Simulation summary

compound & space group & case & functional & remark & result & experiment \\
\hline
monoclinic TiPtGe & P2$_{1}$/m, #11 & - & PBEsol+DMFT & - & largest paramagnetic-state d-shell local moment at long times 0.272 μ_B; highest instantaneous on-site magnetic moment of the d electrons 1.646 μ_B; quasiparticle mass renormalisation 1.232 & - \\
orthorhombic Sc$_{2}$Zn$_{5}$In & Amm2, #38 & - & MACE-MPA-0 (machine-learned potential) & - & average volume per atom 17.6 Å³/atom & - \\
MgBeSi2As4 & I-4 & -2% biaxial strain in the (001) plane & MN15 & - & average volume per atom 20.4 Å³/atom & - \\
orthorhombic Ga$_{2}$Al$_{2}$B$_{3}$N$_{7}$ & Imm2, #44 & - & GGA-PBEsol & - & static dielectric constant κ 10.4 & - \\
monoclinic YNaGe$_{2}$S$_{4}$ & P2/m, #10 & - & GGA-PBEsol & doubtful & directionally averaged hole effective mass (harmonic mean) 0.566 m_0 & - \\
trigonal In$_{3}$Al$_{3}$N$_{2}$As$_{4}$ & P3m1, #156 & - & optB88-vdW & - & ΔH$_{f}$ -0.19 eV/atom & - \\
monoclinic AlSbSe & P2$_{1}$/m, #11 & constrained to the AlBiSe lattice & TM & - & theoretical energy band gap 1.36 eV & - \\
monoclinic Fe$_{9}$CoPt$_{2}$ & C2/m, #12 & under biaxial strain of +4.5% in the (001) plane & WC & - & average DOS within approximately ±0.4 eV of the Fermi level 0.774 states/eV per atom; DOS spin polarization near E$_{F}$ -57.10 %; largest single-site spin moment (m$_{max}$) 2.821 μ_B & - \\
orthorhombic GeSiCSn & I2$_{1}$2$_{1}$2$_{1}$, #24 & +2% [010] uniaxial strain & HSEsol & - & theoretical minimum direct band gap 1.417 eV & - \\
cubic CuInSn & F-43m, #216 & +1% [100] uniaxial strain & PET-MAD-S 1.6 (machine-learned potential) & - & strain energy 0.289 meV/atom; uniaxial stress (+ tensile, − compressive) 0.471 GPa & - \\
triclinic C$_{6}$H$_{8}$Ga$_{2}$O$_{4}$ & P-1, #2 & - & HSE06+D3(BJ) & - & electron effective mass 0.67 m_0 & - \\
α-cristobalite SiO2 & P41212 & - & r²SCAN & doubtful & average volume per atom 14.4 Å³/atom & volume = 14.36 Å³/atom (301 K, diffraction) \\